Computed values

Formula & Symmetry & System & experimental value & Theory & Remark & Result \\
\hline
SnPb$_{4}$S$_{3}$Te$_{2}$ & I4mm, #107 & -1% uniaxial strain parallel to [110] & - & r²SCAN & doubtful: the gap is so narrow that the bands may be crossed or inverted & theoretical E$_{g}$ 0.13 eV \\
SnSi$_{2}$CGe$_{2}$ & Cm, #8 & +2.4% (001) biaxial strain & - & PBE & - & E(ε) − E(0) 10.08 meV per atom; ⟨σ$_{∥}$⟩ (tension positive) 3.491 GPa \\
PZT 50/50 & Amm2, #38 & - & - & HSE06 & - & theoretical E$_{g}$ 3.31 eV \\
ZnTiO3 & Imma & - & - & PBEsol+U & - & direction-averaged hole mass m$_{h}$ (harmonic mean) 1.130 m_e \\
tantalum carbosulfide & - & two-dimensional crystal & - & r²SCAN & - & DOS within ~0.2 eV of E$_{F}$ 0.264 states/eV per atom \\
Al$_{4}$AsP$_{3}$ & P$\bar{4}$3m, #215 & - & - & AM05 & doubtful: it includes the strain energy of another functional's geometry & E$_{form}$ -0.49 eV atom⁻¹ \\
corundum-type titanium(III) oxide & - & - & formation enthalpy = -1518 kJ/mol (298 K) & PBE & - & E$_{form}$ -2.90 eV atom⁻¹ \\
Zn3HgTe4 & P-43m & P-42m order & - & MACE-MPA-0 (machine-learned potential) & - & relative energy vs. P$\bar{4}$3m ordering -0.001 meV per atom \\
Zn$_{2}$CdSeTe$_{2}$ & Cm, #8 & - & - & Stillinger-Weber (force field) & - & average volume per atom 28.1 Å³ per atom \\
SnSi$_{9}$ & Cm, #8 & - & - & HSE06@PBE & - & theoretical E$_{g}$ 0.88 eV \\
B$_{2}$NP & P$\bar{6}$m2, #187 & - & - & rev-vdW-DF2 & - & average volume per atom 12.2 Å³ per atom \\
In$_{8}$CuAg$_{3}$ & C222, #21 & -4.5% (001) biaxial strain & - & r²SCAN & - & average volume per atom 20.5 Å³ per atom \\
AlLuSc$_{2}$O$_{6}$ & P$\bar{6}$m2, #187 & -1.5% uniaxial strain parallel to [0001] & - & PBEsol & - & average lateral strain 0.394 % \\
MoSeTe & P$\bar{6}$m2, #187 & - & - & PBE & - & average electron effective mass 0.71 m_e \\
AgNbO3 & Cmcm & - & AgNbO3 (Pbcm): band gap = 2.8 eV (polycrystal, UV-vis absorption) & r²SCAN & - & theoretical E$_{g}$ 1.18 eV \\
NaLiMg2F6 & Amm2 & +2% biaxial strain in the (100) plane, other dimensions held & - & HSE06@PBE & - & theoretical minimum direct band gap 9.152 eV \\